Task: estimate the r2SCAN meta-GGA result for a two-dimensional crystal of I1 P1 W1 (-1.5% biaxial strain in its plane) (remark: doubtful).
Answer: work function 2.97 eV

Task: estimate the r²SCAN+rVV10 result for Ca2 Mn2 N1 in P4/mmm (+0.5% biaxial strain in the (001) plane).
Answer: density of states within about 0.4 eV of the Fermi level 0.640 states/eV per atom

Q: What does DFT (PBEsol) give for Al2 Co1 Nb1 in P4/mmm (spins ferromagnetic)?
A: The volume is 14.1 Å³/atom.

Task: estimate the PBE+D3(BJ) result for HfF2I2 in Cmmm (+1.6% uniaxial strain along [100], other dimensions held) (remark: doubtful).
Answer: energy relative to the unstrained cell 2.960 meV/atom

Q: What does DFT (PBEsol) give for a two-dimensional crystal of F3 Ti1 (-1% biaxial strain in its plane)?
A: The density of states within about 0.2 eV of the Fermi level is 1.058 states/eV per atom, the spin polarisation near the Fermi level is 100 % and the largest spin moment on one atom is 0.802 μB.

Q: What does DFT (PBE) give for Al1 Cu2 O4 Sc1 in P-3m1?
A: The formation energy is -2.14 eV/atom.

Task: estimate the B3LYP result for CsCl-type CsAu in Pm-3m (+1% uniaxial strain along [110]).
Answer: computed band gap 1.96 eV
As measured, unstrained CsAu (Pm-3m) has an optical gap of 2.6 eV (optical absorption).

Task: estimate the MACE-MPA-0 (machine-learned potential) result for Ag1 I2 Na1 O6 in Pc (remark: doubtful: it relaxed to a cell whose proportions differ from the given one's by over 8%).
Answer: formation energy -0.79 eV/atom

Task: estimate the r2SCAN meta-GGA result for K2 O3 Pb1 in Cmcm.
Answer: computed band gap 1.66 eV

Task: estimate the DFT (PBEsol) result for Au4 Ge1 In1 in R3.
Answer: density of states within about 0.2 eV of the Fermi level 0.343 states/eV per atom

Q: What does DFT (PBE) give for SnGeSe4 in I-4 (-0.75% biaxial strain in the (001) plane)?
A: The volume is 31.8 Å³/atom.

Task: estimate the r2SCAN meta-GGA result for C2 Si1 Ta1 in P3m1 (+3% biaxial strain in the (0001) plane).
Answer: density of states within about 0.4 eV of the Fermi level 0.253 states/eV per atom

Q: What does SevenNet-l3i5 (machine-learned potential) give for Co1 Mn1 Ni3 Pd3 in P-4m2 (-2% uniaxial strain along [001])?
A: The volume is 12.9 Å³/atom.

Task: estimate the DFT (PBE) result for YRu2P2 in I4/mmm.
Answer: resistivity times mean free path, ρλ (along c) 11.71 10⁻¹⁶ Ω m²

Q: What does DFT-LDA give for ordered NaCl0.5Br0.5 in R-3m?
A: The computed smallest direct gap is 4.159 eV.

Q: What does r2SCAN meta-GGA give for monoclinic LaTaO4 (+0.5% uniaxial strain along [010])?
A: The volume is 13.7 Å³/atom.
In experiments on unstrained LaTaO4 (P21/c), the volume is 13.58 Å³/atom (diffraction).

Task: estimate the MACE-MPA-0+D3(BJ) (machine-learned potential) result for ordered HfS1.75Se0.25 in P3m1.
Answer: lowest optical phonon at the zone centre (negative if imaginary) 50.22 cm⁻¹

Task: estimate the DFT (PBE) result for a two-dimensional crystal of Ga1 S1.
Answer: mean in-plane Young's modulus of the sheet 76.44 N/m

Task: estimate the DFT (PBEsol) result for Al1 O3 Y1 in R-3c.
Answer: volume 10.1 Å³/atom
When Al1 O3 Y1 (P63/mmc) is measured, the volume is 12.34 Å³/atom (diffraction).

Q: What does HSE06@PBE give for HfZrO4 in Pc (+2% biaxial strain in the (010) plane)?
A: The computed smallest direct gap is 6.019 eV.

Q: What does DFT (PBEsol) give for Al2 B1 N3 in P3m1?
A: The hole mass (harmonic mean over directions) is 0.826 m_e.

Task: estimate the DFT (PBEsol) result for Co1 Mo1 Ni1 Si6 in I4mm (at 6 GPa).
Answer: volume 13.2 Å³/atom

Q: What does MACE-MPA-0 (machine-learned potential) give for I1 In1 in Cmcm?
A: The shear modulus (Hill average) is 5.58 GPa and the Young's modulus (Hill average) is 14.33 GPa.

Q: What does DFT-LDA give for MgZnSi2O6 in R3 (remark: doubtful)?
A: The hole mass (harmonic mean over directions) is 2.207 m_e.

Task: estimate the TPSS result for Ga1 In2 P1 Sb2 in Imm2 (remark: doubtful: it includes the strain energy of another functional's geometry).
Answer: formation energy -0.08 eV/atom

Q: What does MACE-MPA-0 (machine-learned potential) give for a two-dimensional crystal of S4 Sn1 Zr1?
A: The lowest optical phonon at the zone centre (negative if imaginary) is 50.95 cm⁻¹.

Task: estimate the DFT (PBEsol) result for a two-dimensional crystal of O2 Si1 V2.
Answer: mean distance to the nearest neighbour 1.904 Å, height between the outermost atoms 6.202 Å, lattice constant a 2.858 Å and mean distance from the Si site to its 4 nearest neighbours 2.540 Å

Q: What does MACE-MPA-0 (machine-learned potential) give for O8 Ti3 V1 in C2/m?
A: The shear modulus (Hill average) is 96.69 GPa, the Young's modulus (Hill average) is 249.4 GPa, the Poisson's ratio (Hill average) is 0.290, the longitudinal speed of sound in a polycrystal is 8.828 km/s, the transverse speed of sound in a polycrystal is 4.802 km/s and the elastic Debye temperature is 725.0 K.

Q: What does DFT (PBEsol) give for CaF2-type PtAl2 (+2% biaxial strain in the (001) plane)?
A: The lowest optical phonon at the zone centre (negative if imaginary) is 228.0 cm⁻¹.

Q: What does MACE-MPA-0 (machine-learned potential) give for Ba2 O6 Ti1 Zr1 in Fm-3m?
A: The energy relative to the P4/mmm structure is -13.41 meV/atom.

Q: What does DFT (PBEsol) give for ordered Sn0.2Ge0.4Si0.4 in Cm (-1% biaxial strain in the (100) plane)?
A: The longest distance from Ge to its first shell of neighbours is 2.617 Å and the strain normal to the (100) plane is 0.571 %.

Task: estimate the HSE06 hybrid DFT result for Cl1 N1 V1 in Cmmm.
Answer: computed band gap 0.00 eV